DFT results

1. ordered Ta0.5Nb0.5W [F-43m], at 12 GPa: PBE volume 16.1 Å³/atom
2. Ti2ZrBa3O9 [Pmm2]: rigid-ion Morse (force field) (remark: doubtful) volume 13.5 Å³/atom
3. VLa2NaO6 [C2/m]: PBE+U volume 14.8 Å³/atom
4. Pd [I4/mmm]: PBE volume 15.5 Å³/atom [lab value: Pd (Fm-3m): volume = 14.71 Å³/atom (diffraction)]
5. Ti6ZrN7 [R-3m]: GFN1-xTB (tight binding) volume 9.2 Å³/atom
6. c-BAs: GFN1-xTB (tight binding) volume 13.1 Å³/atom [lab value: volume = 13.63 Å³/atom (diffraction)]
7. Cu5Ni5La2 [Amm2], -1.5% biaxial strain in the (001) plane: PBE volume 14.8 Å³/atom
8. Pd2Co2SiGe [P3m1]: PET-OMat-S (machine-learned potential) (remark: doubtful: it relaxed to a cell whose proportions differ from the given one's by over 8%) volume 13.6 Å³/atom
9. SnSiGe2O8 [P2/m]: PBE volume 10.0 Å³/atom
10. SnTi2CGe2 [P3m1]: rev-vdW-DF2 volume 18.9 Å³/atom
11. HfZrTaN3 [P-3m1]: PBE volume 11.5 Å³/atom
12. 15R-SiC, -0.75% biaxial strain in the (0001) plane: GFN1-xTB (tight binding) volume 11.2 Å³/atom [lab value: unstrained SiC (P3m1): volume = 10.34 Å³/atom (diffraction)]
13. Zr2PbBaO6 [I-42m]: MACE-MPA-0 (machine-learned potential) volume 15.0 Å³/atom
14. Y2PTe2S [P-3m1]: PBE volume 24.6 Å³/atom
15. VTa3O10 [Pm]: PET-OMAD-S (machine-learned potential) volume 13.2 Å³/atom
16. InBN2 [R3m]: PET-OMat-S (machine-learned potential) volume 10.8 Å³/atom